Simulation summary

compound; space group; case; theory; volume [Å³/atom]; experiment
CoNiSi4; #59; (100) in-plane biaxial strain of -1.5%; MACE-MPA-0 (machine-learned potential); 12.9; -
N2NbV; #187; -; DFT-r2SCAN; 9.8; -
Cd4HgS2Te3; #8; -; DFT-HSE06; 31.1; -
BGaP2; #156; -; MS2; 16.0; -
Al3Rh5; #65; -; DFT-r2SCAN; 13.5; -
C20H14F4O4; P-1; -; r2SCAN+D3(BJ); 9.9; volume = 10.56 Å³/atom (203 K, diffraction)
PtCu3Al6; P3m1; -; EAM (force field); 16.0; -
GaGe2Ni9; #139; I4/mmm-ordered, unlike-pair fraction 67%; SevenNet-l3i5 (machine-learned potential); 11.4; -
Cd2Se3Sn2Te; #38; -; rVV10; 28.2; -
Co6NbNi3Ti2; #160; -; PET-OMat-S (machine-learned potential); 11.8; -
Ca2Cr3Ni3P6Sr; #22; at a pressure of 3 GPa; CHGNet 0.3.0 (machine-learned potential); 15.4; -
Mg2PdCu3; R-3m; -; DFT-PBEsol; 14.6; -
GaNi2Ti; #123; (001) in-plane biaxial strain of -1.6%; MS1; 12.5; unstrained GaNi2Ti (Fm-3m): volume = 12.71 Å³/atom (diffraction)
BeRuSi; #107; -; r2SCAN0; 10.9; -
AlHgScSe2Te2; #5; -; DFT-r2SCAN; 31.5; -
Br4Li2Mg; #65; under uniaxial strain of -0.8% in the [010] direction; SevenNet-0 (machine-learned potential); 24.3; -